Computed values

Crystal; Symmetry; Theory; Volume [A^3/atom]; experimental value
silica; C2/m, monoclinic; DFT-r2SCAN; 20; volume 19.52 Å³/atom (340 K, diffraction)
Y₅SiS₄; I4/m, tetragonal; DFT-r2SCAN; 22; -
CuAu₆Zn₃; P2₁/m, monoclinic; DFT-r2SCAN; 16; -
Rb₄(O₂)Br₃; C2/c, monoclinic; r2SCAN+rVV10; 33; -
Ca₂Ni₃Cu; R3̄m, rhombohedral; DFT-r2SCAN; 15; -
Zr₃Co₄Ge₂Si₂; Immm, orthorhombic; DFT-r2SCAN; 15; -
CsTlThCl₆; P3̄1c, trigonal; r2SCAN+rVV10; 35; -
K₂PuO₃; C2/m, monoclinic; DFT-r2SCAN; 17; -
Fr₂K₄Fe₂O₅; C2/m, monoclinic; r2SCAN+U; 22; -
Gd₃Mg₃PtGe₂; P6̄2m, hexagonal; DFT-r2SCAN; 22; -
Sc₂SiC; C2/c, monoclinic; DFT-r2SCAN; 17; -
La₂NiPd₄Sb₃; P4̄m2, tetragonal; DFT-r2SCAN; 22; -
Y2Nb2Ge2C; I4/mmm; DFT-r2SCAN; 19; -
Ag2CrO2(PO4); C2/m; r2SCAN+U; 12; -
V6PtAs; Pm-3; DFT-r2SCAN; 14; -
Ni(BF₄)₂; C2/c, monoclinic; r2SCAN+U+rVV10; 12; -
La₃Au₂Ga₉; Immm, orthorhombic; DFT-r2SCAN; 21; -
Mg₃Ag₁₂In; P4/mmm, tetragonal; DFT-r2SCAN; 18; -
Y₆As₅Se; C2/m, monoclinic; DFT-r2SCAN; 25; -
ZnSn₂F₆; C2/m, monoclinic; r2SCAN+rVV10; 14; -
Rb2Ba3Cu2Sb2S10; C2/m; r2SCAN+rVV10; 26; -
Ag₅Bi₂Br₁₂; P1̄, triclinic; r2SCAN+rVV10; 29; -
Sc₄AgAl₃; Pmmm, orthorhombic; DFT-r2SCAN; 20; -
Pd₃CuSb; P2₁/m, monoclinic; DFT-r2SCAN; 16; -